First-principles data

Tl2ThI4Br2 [C2/m] / r2SCAN+rVV10 / energy separation between the two highest valence bands 0.07 eV
orthorhombic Ca2Pb [Pnma] / r2SCAN + SOC / valence-band spin-splitting energy 0.00 meV / spin-splitting parameter α of the valence band 0.00 eV Å / conduction-band spin splitting Δ_c 0.00 meV / conduction band spin splitting parameter α_c 0.00 eV Å
orthorhombic Y5Sb4S [Immm] / r2SCAN+rVV10 / computed band gap in the presence of spin-orbit coupling 0.00 eV
SrV2O6 [P-31m] / DFT-r2SCAN / atomic volume 13 A^3/atom; vs experiment: SrV2O6 (Pnma): volume = 12.49 Å³/atom (diffraction)